Calculated properties

hexagonal Co₃Si(0001) surface (P6₃/mmc), film thickness 7.9 Å by LDA (remark: doubtful: it includes the strain energy of another functional's geometry) -> surface energy per unit area 2.7 J/m2
monoclinic HfNbAl₆(010) surface (C2/m), film thickness 5.8 Å by GGA-PBE -> average DOS within approximately ±0.2 eV of the Fermi level 0.724 states/eV per atom
hexagonal ordered CrAs₀.₅Sb₀.₅(11-20) surface (P-6m2), film thickness 7.6 Å by BLYP -> net spin moment 1.5 μB/atom
trigonal Au₃Cu₃In₂Sn (P3m1) by LDA (remark: doubtful: it relaxed to a cell whose proportions differ from the given one's by over 8%) -> average DOS within approximately ±0.4 eV of the Fermi level 0.311 states/eV per atom
L10 PdPt (P4/mmm), neutral Pt-on-Pd antisite defect (Pt_Pd), Pt-rich limit, 32-atom supercell by optB86b-vdW (remark: doubtful: it includes the strain energy of another functional's geometry) -> formation energy E_f 0.0 eV
HfTaB2 (P4/mmm), N substituting for B (next to 4 Hf and 2 Ta), 1 in 16 by GGA-PBEsol (remark: doubtful) -> substitution energy -3.3 eV
rhombohedral strontium disilicide (SrSi₂) (R-3m) by GGA-PBEsol -> cell volume per atom 24 Å³/atom [experiment: SrSi2 (P4332): volume = 23.26 Å³/atom (diffraction)]
trigonal CaBe₂As₂(11-20) surface (P-3m1), film thickness 7.6 Å by LDA -> calculated energy gap 1.3 eV
hexagonal ordered Ta₀.₅Nb₀.₅C (P-6m2) by GGA-PBE -> lattice parameter along the a axis 3.111 Å, cell parameter along the c axis 5.358 Å
hexagonal LiC₆(10-10) surface (P6/mmm), film thickness 14.9 Å by GGA-PBEsol -> work function φ 5.5 eV
trigonal In₄GaAlN₆ (P3m1), neutral Ga interstitial (Gaᵢ), 36-atom supercell, elemental reference states by GGA-PBE (remark: doubtful: it includes the strain energy of another functional's geometry) -> formation energy E_f 4.1 eV
ZnHgB4C2Si2 (Pm) by SCAN (remark: doubtful: it includes the strain energy of another functional's geometry) -> mixing enthalpy with respect to Pmn21 HgB₂CSi and Pmn21 ZnB₂CSi -0.438 meV atom⁻¹
orthorhombic Ta₂NbSi₆ (C222) by AM05 -> average DOS within approximately ±0.4 eV of the Fermi level 0.308 states/eV per atom
tetragonal ordered ZnSe₀.₅Te₀.₅ (P-4m2), Sb replacing Te (Sb_Te), 1-in-8 replacement by GGA-PBEsol -> substitution energy 1.6 eV
trigonal Sn₅SiGe₆ (P3m1), Sb replacing Sn (Sb_Sn) (site 4 of 5), 6.67% Sb doping by GGA-PBEsol -> lattice parameter along the a axis 4.280 Å, average distance from the dopant site to its 4 nearest neighbors 2.727 Å, change in cell volume per atom 0.684 %
tetragonal ordered AgBr₀.₂₅Cl₀.₂₅I₀.₅ (I4mm), two-dimensional crystal, thickness of 2 layers by rVV10 (remark: doubtful) -> ionization potential 6.4 eV